Calculated properties

We ran r²SCAN on Nb8Si11As5 (space group P4mm) and found that its elastic shear modulus is 119 GPa and its Young's modulus is 288 GPa.
When Sn2(AsO4)(PO4)(OH)2·2H2O (space group P1) is calculated with r²SCAN, the elastic shear modulus is 39 GPa and the Young's modulus is 89 GPa.
When Te on I's site in Ge3I4Br2 (space group Fdd2) is calculated with r2SCAN+rVV10, against HSE06's band edges, the donor transition level below the conduction band minimum is 2.39 eV, the depth of the impurity acceptor level above the top of the valence band is 0.55 eV and the trap depth of the deepest defect level, relative to the nearest band edge is 0.55 eV.
When K3AuO2 (space group Ibam) is calculated with r²SCAN, the atomic volume is 20.4 Å³ per atom.
When Ca2AlV2O9 (space group P21/m) is calculated with r2SCAN+U (remark: the magnetic order is undecided), the largest local moment is 0.70 Bohr magnetons, the volume magnetization μ0M is 0.00 T and the energy by which FM order is favored over the best competing order is 0.0 meV per magnetic atom.
We ran r²SCAN on La2Ti3O9 (space group P2/m) and found that its ΔEf is -3.55 eV per atom.
We ran r2SCANh on TlSr7Ag8SiO4(AsO4)7 (space group Cm) and found that its calculated VBM–CBM gap is 2.35 eV.
We ran r²SCAN on CeTh3O8 (space group I-43m) and found that its density ρ is 9.30 g/cm3, its decomposition energy (negative if stable) is 5 meV/atom and its atomization energy per atom is 7.78 eV per atom.
When the (0 0 1) face of Be13Al2Si13P28 (space group P1) is calculated with r²SCAN (remark: may be polar), the surface energy per unit area is 1.20 J/m².
When Ta6PdTe (space group Cmcm) is calculated with GGA-PBEsol, the B0 is 155 GPa.
We ran r²SCAN on TiFeRuSi (space group F-43m) and found that its density ρ is 7.84 g/cm3, its decomposition energy (negative if stable) is 39 meV/atom and its atomization energy per atom is 5.79 eV per atom.
When Ga3RhO6 (space group P21/c) is calculated with HSE, the calculated VBM–CBM gap is 3.37 eV.
We ran r2SCAN, at 300 K on Ag3Zn8AuSc4O16 (space group P-3m1) and found that its DOS effective mass of electrons mde is 0.53 m₀ and its DOS effective mass md* for holes is 3.01 m₀.
Measurements on MnPtGe (P-62c) find a saturation moment per atom of 1.1 μB (powder, 1.8 K, SQUID magnetometry). We ran r²SCAN on MnPtGe (space group P-62m) (remark: the magnetic order is undecided) and found that its largest local moment is 3.97 Bohr magnetons, its volume magnetization μ0M is 0.00 T, its abs(P(EF)) is 0.00 % and its energy by which FM order is favored over the best competing order is -2 meV per magnetic atom.
We ran r²SCAN on Hf3ZrNi4 (space group Pmm2) and found that its B0 is 158 GPa.
When Mg4Zn3O7 (space group C2/m) is calculated with HSE, the calculated VBM–CBM gap is 4.09 eV.
We ran r2SCAN+rVV10 on the (1 1 0) face of Na4SnSe4 (space group P-421c) and found that its ionization potential is 4.94 eV.
We ran r2SCANh on Ca7PdGa16Se16S16 (space group P2) and found that its ΔEf is -1.17 eV per atom.
We ran r2SCAN+rVV10 on ZnCoS2 (space group I-42d) and found that its atomic volume is 18.6 Å³ per atom.
We ran r²SCAN on MgAu2F8 (space group P21/c) and found that its elastic shear modulus is 17 GPa and its Young's modulus is 40 GPa.
When La3Mg3Ni2Rh (space group P-62m) is calculated with r²SCAN, the atomic volume is 22.5 Å³ per atom.
When Zr4TeSe7 (space group P3m1) is calculated with r2SCAN+rVV10, the B0 is 32 GPa.
When Zr4Be2Ge6TeS (space group P4mm) is calculated with r²SCAN, the atomic volume is 17.8 Å³ per atom.
We ran r²SCAN on Hf11Au6N6 (space group Cmcm) and found that its B0 is 199 GPa.